crystal & space group & system & expt. & method & remark & result \\
\hline
2 nm of TiN with Σ5(210) boundaries lined with S & - & - & - & our DFT code (PBE) with saddles & - & log10 of the lifetime in hours 12.1; solution energy of copper 1.59 eV; migration barrier of copper 1.02 eV; boundary energy -0.462 J/m² \\
Li3ZnInS4 & Pmn21 & - & - & r2SCAN & - & density 3.17 g/cm³; energy above competing phases 62 meV/atom; cohesive energy 3.43 eV/atom \\
Pt-covered Ru(0001) strained by −1.5% at a temperature of 50 °C and a pressure of 100 Pa & - & - & - & RPBE & - & lowest exchange energy with the second layer 0.99 eV; barrier of O + H 0.71 eV; barrier of OH + H 0.29 eV \\
HfO2: polar orthorhombic HfO2 with 5 H added, in charge state +1, structure 3bba65 & - & - & - & r2SCAN & - & energy from the start -0.69 eV \\
Li3Mg2SbTe2 & P3m1 & interstitial H atom (H_{i}) & - & the study of a defect (r²SCAN, against HSE06's band edges) & - & formation energy of interstitial H⁺ at the valence-band top 1.17 eV; defect's formation energy in mid-gap, under the growth that favours it 1.79 eV \\
Li2ThN2 & P-3m1 & - & Li2ThN2 (P-3): density 6.98 g/cm³ (X-ray density) & r2SCAN & - & density 7.00 g/cm³; energy above competing phases -114 meV/atom; cohesive energy 4.95 eV/atom \\
KPt2B2H & P4/mmm & - & - & r2SCAN & - & volume 16 Å³/atom \\
wolframite-type magnesium molybdate & - & - & MgMoO4 (C2/m): optical gap 4.97 eV (the energy at which the edge's Urbach tails converge, from 100 to 500 K, by optical absorption, on a single crystal) & HSE06 & - & calculated band gap 4.0 eV \\
TiN/HfO2 (1.8 nm)/SiO2 (0.5 nm) with 3 N in the oxygen plane and 4 W in the contact plane & - & - & - & drift-diffusion with the PBEsol barrier (HSE06 oxide band edges) & - & threshold voltage 0.215 V; channel charge 9.01 10¹²/cm² \\
2 nm thick TiN with Σ5(210) grain boundaries decorated with both Al and S & - & - & - & PBE & - & solution energy of copper 0.955 eV; migration barrier of copper 0.895 eV; boundary energy -0.677 J/m² \\
zinc-doped GaAs with a dopant concentration of 10^18.2 cm⁻³, annealed at 475 °C after growth at 640 °C, an anion share of 0.4 and a hydrogen partial pressure of 10^−1 bar & - & - & - & VASP (PBEsol with hybrid band edges) & - & log10 of the holes per cm³ 18.16; log10 of the compensating charge per cm³ 12.82; supersaturation -0.437 eV \\
CdAlI4 & P-1 & - & - & HSE06+D3 & - & calculated least direct gap 3.40 eV; density 4.85 g/cm³; energy above competing phases 17 meV/atom \\
ZnTe, doped with 10^18 cm⁻³ Li, grown at 900 °C with anion share 0.4 & - & - & - & VASP (PBEsol with hybrid band edges) & - & log10 of the holes per cm³ 17.41; log10 of the solubility per cm³ 20.90; supersaturation -0.560 eV \\
WCoP & Pnma & (112) surface, no spin & - & r2SCAN & - & work function 4.8 eV \\
SnS grown at 700 °C (anion share 1) with Na at a doping level of 10^20 cm⁻³ & - & - & - & HSE (33% exact exchange) defect energies in mass action & in holes, at the solubility limit & log10 of the doping limit per cm³ 20.23 \\
Be2ThN2 & P-3m1 & - & - & r2SCAN & - & volume 10 Å³/atom \\